We ran WC on Co2HfGa in P4/mmm and found that its electronic density of states near the Fermi level (within about 0.2 eV) is 0.732 states/eV per atom and its Fermi velocity averaged over the Fermi surface is 2.788 10⁵ m/s. When ZnHgPb2O6 in R3 is calculated with TM, the alloy formation enthalpy from the R3c parent compounds ZnPbO3 and HgPbO3 is 13.20 meV per atom. We ran GGA-PBEsol on CaCuPtSi2 in I-4m2 (+1.2% biaxial strain in the (001) plane) and found that its frequency of the lowest Γ-point optical mode (negative values denote imaginary frequencies) is 83.86 cm⁻¹. When BaLaNO in R3m is calculated with r²SCAN, the V/N is 20 Å³/atom. When rutile SnO2 in P42/mnm ((100) biaxial strain, ε = +1%) is calculated with HSE, the calculated band gap E_g is 2.8 eV. As measured, unstrained SnO2 (P42/mnm) has a band gap of 3.6 eV (bulk). When RbInO2 in R-3m (under uniaxial strain of +3% in the [0001] direction, other dimensions fixed) is calculated with r2SCAN+rVV10, the strain energy is 7.141 meV per atom and the axial stress under uniaxial loading (tensile positive) is 5.154 GPa. When Bi4Se3STe2 in Pm is calculated with rVV10, the hole conductivity effective mass (directional harmonic mean) is 0.238 m0, the highest zone-center phonon frequency of the computed cell is 199.6 cm⁻¹ and the alloy formation enthalpy from the R-3m parent compounds Bi2Se2Te and Bi2S2Te is 0.662 meV per atom. We ran SevenNet-0 (machine-learned potential) on CsRb2AsF6 in R3 (on the lattice of CsRb2SbF6) (remark: without LO-TO splitting) and found that its highest phonon wavenumber at q = 0 (without LO–TO splitting) is 475 cm⁻¹. We ran PET-OMat-S (machine-learned potential) on sinoite (Si2N2O) and found that its V/N is 12 Å³/atom. Experimentally, it has a volume of 11.70 Å³/atom (diffraction). We ran GGA-PBEsol on TiGaAl in P4/nmm and found that its electronic density of states near the Fermi level (within about 0.2 eV) is 0.528 states/eV per atom, its free-carrier plasma energy averaged over all directions is 3.302 eV, its c-axis unscreened plasma energy is 3.515 eV, its bulk resistivity × MFP, directional mean is 15.45 10⁻¹⁶ Ω m², its bulk resistivity × MFP, basal plane is 16.53 10⁻¹⁶ Ω m² and its ρ_0λ along c is 13.68 10⁻¹⁶ Ω m². When Zn2ScPd3 in P4/mmm (on the lattice of Mg2ScPd3) is calculated with HSE, the electronic density of states near the Fermi level (within about 0.2 eV) is 0.343 states/eV per atom. We ran r²SCAN on Hf4RhZn in P4/mmm ((001) biaxial strain, ε = +3%) and found that its V/N is 20 Å³/atom. We ran HSE on TiNiAs in P63/mmc and found that its electronic density of states near the Fermi level (within about 0.2 eV) is 0.304 states/eV per atom. When KNaLiVSe4 in I-4 is calculated with LDA, the ΔH_f is -0.9 eV atom⁻¹. When Pd2Sn2Se5S in Cm is calculated with r2SCAN+rVV10, the electron effective mass is 0.33 m0. When Be2SnSiAs4 in I-4 (+0.8% biaxial strain in the (110) plane) is calculated with PET-OMat-S (machine-learned potential), the V/N is 21 Å³/atom. We ran r²SCAN on Ti3SiGe4 in Amm2 (fixed Sn3SiGe4 cell) and found that its mean nearest-neighbor separation is 2.567 Å and its average distance from the Ti site to its 4 nearest neighbors is 2.622 Å. We ran MACE-MPA-0+D3(BJ) (machine-learned potential) on GaSiO3 in P-31m (+2.25% shear deformation between [0001] and [11-20]) and found that its strain energy is 0.586 meV per atom and its shear stress is 0.715 GPa. We ran HSE on NbW4Mo in C2/m and found that its ΔH_f is -0.1 eV atom⁻¹. We ran optB88-vdW on WMo2Se2Te4 in P3m1 ((0001) biaxial strain, ε = +2%) and found that its V/N is 27 Å³/atom. We ran LDA on Sb2Te2O7 in C2/m and found that its V/N is 15 Å³/atom. We ran HISS on Ti2PtAl3 in Cmmm and found that its frequency of the lowest Γ-point optical mode (negative values denote imaginary frequencies) is 123.9 cm⁻¹. When Li3TaS3Te in R3m is calculated with SevenNet-0 (machine-learned potential), the V/N is 30 Å³/atom. When BaTi2P2 in I4/mmm is calculated with r2SCAN+SOC, the calculated band gap E_g is 0.0 eV.